Simulation summary

CaYCu3 (Cmcm, No. 63), wavelength: 633, thickness: 10 by r2SCAN, from the optical spectrum → plasma frequency of the conduction electrons 4.28 eV
SmCuSb2 (P4/nmm, No. 129), (103)-oriented surface by GGA-PBEsol → vacuum work function 4.15 eV
Mg8Au6Al (R-3), (2-1-13) surface by r²SCAN → surface energy γ 0.88 J m⁻²
Sr2PtGa (R3m, No. 160) by r²SCAN → mass per unit volume 5.37 g/cm³, formation energy ΔE_cp relative to the most competing phases 6 meV per atom, cohesion energy 3.77 eV/atom, D(E_F) 0.84 per eV per atom
alpha-Ga2O3 (R-3c) by r2SCANh (remark: without LO-TO splitting) → highest optical phonon frequency at Γ 716 cm-1; vs experimental value: Ga2O3 (corundum, R-3c): highest zone-centre phonon = 686.7 cm⁻¹ (film, Raman scattering)
GaSnBi (I4mm, No. 107), (105)-oriented surface by r2SCAN+rVV10 → surface energy γ 0.48 J m⁻²
KBiCu2S3 (P-1, No. 2) by HSE06 → maximum phonon frequency ω_max at Γ (HSE06, no NAC) 329 cm-1, HSE06 differential Raman cross section per unit volume of the most intense peak between 150 and 450 cm⁻¹ 6243.6 10⁻⁹ per cm and steradian, total Raman scattering efficiency in the 150–450 cm⁻¹ range (HSE06, LO modes excluded) 14090.9 10⁻⁹ per cm and steradian, area of the most intense Raman band in the 150–450 cm⁻¹ range as a percentage of the full-spectrum area (HSE06) 34 %, dominant Raman peak position (HSE06, 150–450 cm⁻¹ window) 315 cm-1
1:2 ordered perovskite barium magnesium tantalate by HSE06 → atomic volume 13.7 Å3/atom; vs experimental value: volume = 13.65 Å³/atom (diffraction)
Ta3W (Immm, No. 71) by r²SCAN → spectral bandwidth of optical hyperbolicity 0.00 eV, C* 1, L* 75, a* value 1, CIELAB yellow-blue coordinate b* 0.0, smallest eigenvalue of the plasma frequency tensor 5.70 eV
Ti3GeO8 (I-42m, No. 121) by r²SCAN → calculated direct band gap 3.03 eV
LiMgPtGe (F-43m, No. 216) by r²SCAN → mass per unit volume 8.36 g/cm³, formation energy ΔE_cp relative to the most competing phases -10 meV per atom, cohesion energy 3.86 eV/atom, D(E_F) 0.28 per eV per atom
MgRuSn2 (Cmcm, No. 63) by r2SCAN, with independent particles → optical constant k of the film at 193 nm 2.47, index of refraction of the film at 193 nm 1.12, thickness giving an optical density (OD) of 3 at a wavelength of 193 nm 45 nm
stannite Cu2HgSiTe4 (I-42m) by r²SCAN → magnetic moment 0.00 μB per atom
Sc3SnB (Pm-3m, No. 221), (210)-oriented surface by r²SCAN → surface energy γ 1.78 J m⁻²
Ho5GaS4 (I4/m) by r²SCAN → mass per unit volume 7.90 g/cm³, formation energy ΔE_cp relative to the most competing phases -4 meV per atom, D(E_F) 0.27 per eV per atom
Sr2NiTeO6 (I4/m) by r2SCAN+U → magnetic moment 0.00 μB per atom
CdGaON (Pmn2_1, No. 31), temperature: 300 by Boltzmann equation in r2SCAN → average lattice thermal conductivity at 300 K from the Boltzmann transport equation with r2SCAN 22.91 W m-1 K-1, r2SCAN phonon thermal conductivity κ_ph in the direction of poorest heat conduction at 300 K 16.9 W m-1 K-1, ratio of maximum to minimum directional lattice thermal conductivity at 300 K from the Boltzmann transport equation with the r2SCAN functional 1.75, mean relative phonon linewidth at 300 K (BTE, r2SCAN) 0.84 %, proportion of κ_L due to wave-like phonon tunnelling at 300 K (Boltzmann equation, r2SCAN) 0.37 %
Nd3GaTe2 (C2/m, No. 12), temperature: 300 by r²SCAN (remark: without scattering by electrons; metallic, and in good metals electrons carry most of the heat; the lattice part leaves out scattering by electrons, so may be too high) → r2SCAN Boltzmann-transport lattice thermal conductivity κ_l along the best-conducting direction at 300 K 10.90 W m-1 K-1, r2SCAN-BTE orientationally averaged lattice thermal conductivity at 300 K in the isotopically pure limit 10.47 W m-1 K-1, lattice thermal conductivity along the a axis at 300 K from the Boltzmann transport equation with r2SCAN 10.83 W m-1 K-1, b-axis κ_l at T = 300 K obtained by solving the BTE with the r²SCAN functional 9.26 W m-1 K-1, lattice thermal conductivity κ_L in the c direction at 300 K from the phonon BTE with the r2SCAN functional 10.23 W m-1 K-1
PmAl3 (P63/mmc) by r²SCAN → G-modulus 47 GPa, tensile modulus 115 GPa
CdIn2Se2S2 (F-43m) by r2SCAN+rVV10 → calculated direct band gap 1.31 eV
HgBeSe2 (I-42d, No. 122) by r²SCAN → r2SCAN Boltzmann-transport lattice thermal conductivity κ_l along the best-conducting direction at 300 K 1.63 W m-1 K-1
Cu3AsSe2S2 (C2, No. 5) by r²SCAN → spectral bandwidth of optical hyperbolicity 0.00 eV, C* 5, L* 63, a* value 1, CIELAB yellow-blue coordinate b* -5, total solar absorptance of a smooth, flat surface 66 %
Ba3HfNb4O15 (P4bm, No. 100) by r2SCANh → atomic volume 14.1 Å3/atom
Zn2SnGeP4 (I-4) by HSE06 → calculated direct band gap 1.99 eV, mass per unit volume 4.32 g/cm³, formation energy ΔE_cp relative to the most competing phases 7 meV per atom